First-principles data

Compound & Space group & Case & Theory & Remark & Result & lab value \\
\hline
Ta2NbN5 & Cmc21 & - & MACE-MPA-0 (machine-learned potential) & - & bulk modulus B 212 GPa & - \\
RhRu$_2$ & Cmcm, orthorhombic & (001)-oriented surface, film 4.3 angstroms in thickness & optB88-vdW & doubtful: it includes the strain energy of another functional's geometry & γ$_{surf}$ 2.57 J/m^2 & - \\
CuLi$_2$O$_8$W$_2$ & P$\bar{1}$, triclinic & - & PBE & - & largest atomic spin magnetic moment 0.598 μ_B & ordered moment 0.65 μB (for Cu, at 1.5 K, by neutron diffraction, on a polycrystal) \\
GaAlSb2 & R3m & - & PBE & doubtful: the gap is so narrow that the bands may be crossed or inverted & calculated band gap 0.06 eV & - \\
L10 NiPt & - & (110)-oriented surface, film 7.7 angstroms in thickness & LDA & doubtful: it includes the strain energy of another functional's geometry & γ$_{surf}$ 2.88 J/m^2 & - \\
Ge3Si & Pmn21 & - & RPBE & - & calculated band gap 0.00 eV & - \\
LaO$_8$Ta$_2$Y & P2, monoclinic & neutral interstitial Ta, supercell size: 24 atoms & PBEsol & - & largest displacement of a host atom 0.311 angstrom & - \\
Al$_2$CuNi & P4/mmm, tetragonal & neutral Al vacancy defect, 32-site supercell, all Δμ = 0 relative to the elemental phases & AM05 & doubtful: it includes the strain energy of another functional's geometry & defect formation enthalpy ΔH$_f$ 2.32 eV & - \\
CeCu₂SiGe & I4mm, #107 & (100) face, 4.1 Å slab & PBEsol & - & average nearest-neighbor distance ⟨d$_{NN}$⟩ 2.466 angstrom; separation of the film's two opposite outermost atomic planes 2.496 angstrom; shortest interatomic contact 2.314 angstrom & - \\
CdSe$_3$Te$_3$Zn$_5$ & P31m, trigonal & - & PET-MAD-S 1.6 (machine-learned potential) & - & ΔE$_f$ -0.70 eV/atom & - \\
A-type Lu2O3 & P-3m1 & Sc substituting for Lu, under -1.5% of biaxial strain in the (0001) plane, 1 in 12 & PBE0 & - & calculated largest gap near E$_F$ 6.400 eV; calculated ε(lowest unoccupied) − ε(highest occupied) 6.400 eV & undoped Lu2O3 (Ia-3): band gap 5.5 eV (optical edge) \\
Ga$_3$N$_2$P & P3m1, trigonal & Si-on-Ga substitution (site 3 of 6), 1-in-18 replacement & r2SCAN & - & lattice parameter a 3.404 angstrom; length of lattice vector c 16.85 angstrom; mean nearest-neighbor distance d$_{NN}$ of the dopant site 1.764 angstrom; ΔV$_{atom}$/V$_{atom}$ 0.069 % & - \\
In2AlGaO6 & R3 & - & LDA & - & mean atomic volume 10.6 Å³ per atom & - \\
Mg3Zn2O5 & C2/m & (100) surface, 8.6 Å film & HSE06+D4 & - & conduction band minimum below the vacuum level 4.85 eV & - \\
Au$_7$Pd & Fm$\bar{3}$m, cubic & - & PBEsol & - & ΔE$_f$ -0.04 eV/atom & - \\
ScVS2Se2 & P3m1 & N substituting for S (next to 3 V), 1 in 8 & vdW-DF-C09 & - & D(E) averaged from about 0.4 eV below to about 0.4 eV above E$_F$ 0.487 states/eV per atom; spin polarization P close to the Fermi level -0.29 %; total spin magnetic moment of the cell 0.113 μ_B; largest atomic spin magnetic moment 0.034 μ_B & - \\